Formula & Space group & Case & Method & Remark & Result & expt. \\
\hline
NaCl-type GdN & - & - & RPBE & - & length of lattice vector a 5.023 Å & a = 4.98 Å (rocksalt) \\
karrooite (MgTi$_{2}$O$_{5}$) & Cmcm & - & MS2 & - & average volume per atom 11.3 Å³/atom & volume = 11.37 Å³/atom (diffraction) \\
monoclinic CrS & - & - & BEEF-vdW & in its own antiferromagnetic order & net magnetic moment μ 0.00 μB/atom & - \\
MgNi3C & Pm-3m & - & RPBE & - & average volume per atom 11.4 Å³/atom & - \\
B1 Re3 & Cmcm & - & r2SCAN, Reuss's bound at 300 K & - & bulk elastic modulus 381 GPa & bulk modulus = 393 GPa (synchrotron X-ray diffraction under pressure) \\
sillenite-type Bi$_{12}$SiO$_{20}$ & - & - & optB86b-vdW & - & heat of formation -1.50 eV per atom & - \\
K2Mg(CO3)2 & R-3m & - & LAK & - & isotropic shear modulus 29.8 GPa; aggregate Young's modulus 78.7 GPa; isotropic transverse contraction ratio 0.321; elastic constant C$_{11}$ 193 GPa; elastic constant C$_{12}$ 62.0 GPa; elastic constant C$_{13}$ 39.1 GPa & - \\
Bi2 O6 Sr1 & P$\bar{3}$1m & based on the r2SCAN crystal structure & B3LYP & - & theoretical energy band gap 3.02 eV & optical gap = 1.93 eV (diffuse reflectance) \\
BiCu3S3 & P212121 & - & r2SCAN-L & - & theoretical energy band gap 0.91 eV & band gap = 1.2 eV (indirect, approximate, optical absorption) \\
monoclinic Cu2GeS3 & Cc & - & MS2 & - & heat of formation -0.28 eV per atom & formation enthalpy = -213.7 kJ/mol, or -0.3691 eV/atom (298 K, EMF with Cu4RbCl3I2 solid electrolyte) \\
C15 ZrCr$_{2}$ & - & - & vdW-DF2 & - & spin contribution to the Cr magnetic moment 0.00 Bohr magnetons & - \\
wurtzite MgTe & - & structure relaxed with r2SCAN+rVV10 & CAM-B3LYP & - & theoretical energy band gap 5.99 eV & band gap = 3.49 eV (β, wurtzite, direct) \\
LiCa3OsO6 & R-3c & - & r2SCAN+rVV10 & - & length of lattice vector a 9.216 Å; c-axis lattice parameter 10.711 Å & a = 9.274, c = 10.78 Å (290 K, diffraction) \\
K1 Nb3 O8 & Cmcm & - & DFT-PBEsol & - & length of lattice vector a 3.794 Å; length of lattice vector b 21.277 Å; c-axis lattice parameter 8.930 Å & a = 3.799, b = 21.16, c = 8.903 Å (diffraction, on the paper's own axes) \\
γ-CuBr & F$\bar{4}$3m & - & BLYP & - & isotropic shear modulus 12.5 GPa; aggregate Young's modulus 33.4 GPa; isotropic transverse contraction ratio 0.340; elastic constant C$_{11}$ 43.9 GPa; elastic constant C$_{12}$ 30.0 GPa; elastic constant C$_{13}$ 30.0 GPa & C11 = 43.5 GPa, C12 = 34.9 GPa \\
O7 P2 Si1 & Pa$\bar{3}$ & - & revPBE+D3 & the highest of several & Γ-point LO phonon wavenumber 1302 cm-1 & - \\